Calculated properties

1. zincblende SiGe(110), 9.8 Å film, hydrogen-capped: vdW-DF-cx ionization potential 4.55 eV
2. ScBiSb2Se2Te4, sheet: DFT-PBE (remark: doubtful) ionization potential 5.42 eV
3. tetragonal NiS(101) [P4_2/mmc], 8.5 Å film: DFT-HSE06 ionization potential 6.14 eV
4. HfZrSnS6, sheet: DFT-PBEsol ionization potential 6.50 eV
5. orthorhombic InS(001), 7.9 Å film: r2SCAN+D4 ionization potential 5.74 eV
6. CdCl2-type NiI2 [R-3m], sheet, 2 layers: DFT (LDA) (remark: not the ground state) ionization potential 5.26 eV
7. alpha-CuInSe2(110), 8.2 Å film: DFT (LDA) ionization potential 5.28 eV; vs expt.: CuInSe2 (I-42d): ionisation energy 5.65 eV (single crystal, (011) face, photoelectron spectroscopy)
8. monoclinic Bi3SbTe6 [Pm], two-dimensional (2D) nanosheet, 1 layer: r2SCAN+D3(BJ) ionization potential 5.41 eV
9. MoWS4, Va_{S}^0 (next to 1 Mo and 2 W) in a sheet, 36-atom cell: DFT-PBEsol ionization potential 5.85 eV
10. YAgF4 [R-3m], (11-20) surface, 6.0 Å film: DFT-PBE ionization potential 6.76 eV
11. trigonal PbSb2O6(11-20) [P-31m], 8.1 Å film: DFT-PBE ionization potential 7.19 eV
12. beta-Ge3N4(0001), 6.1 Å film: DFT-PBE ionization potential 6.16 eV
13. monoclinic TiSnPtSe6 [Cm], two-dimensional (2D) nanosheet, 2 layers: DFT-r2SCAN ionization potential 5.64 eV
14. cubic RbAu(110) [Pm-3m], 8.9 Å film: RPBE ionization potential 3.60 eV
15. ZrPtS2Se2, two-dimensional (2D) nanosheet: LAK (remark: doubtful) ionization potential 6.08 eV
16. TiGeO4 [Cmmm], (010) surface, 12.9 Å film: PBE+U ionization potential 7.62 eV
17. rhombohedral Sn2GeSe6 [R-3], two-dimensional (2D) nanosheet, 3 layers: DFT (LDA) ionization potential 6.00 eV
18. InGa3AlAs5 [Imm2], (010) surface, 8.1 Å film: HSEsol ionization potential 5.40 eV
19. monoclinic Cu2SnS3(010), 11.3 Å film: DFT-r2SCAN ionization potential 4.89 eV; vs expt.: Cu2SnS3 (Cc): ionisation energy 5.18 eV (powder, photoemission yield spectroscopy)
20. MgCdCl4, sheet: HSE06@PBE ionization potential 8.83 eV
21. orthorhombic Cd2ZnTe3(100) [Imm2], 8.9 Å film: HSE06@PBE ionization potential 5.71 eV
22. orthorhombic Ta3N5(001) [Cmcm], 10.2 Å film: optB88-vdW ionization potential 4.81 eV; vs expt.: Ta3N5 (orthorhombic, Cmcm): ionisation energy 6.2 eV (nanostructure, UPS)
23. scheelite-type RbTcO4(001), 13.1 Å film: DFT (LDA) ionization potential 7.78 eV
24. monoclinic SnSSe [C2/m], two-dimensional (2D) nanosheet, 2 layers: PBE+D3(BJ) ionization potential 6.15 eV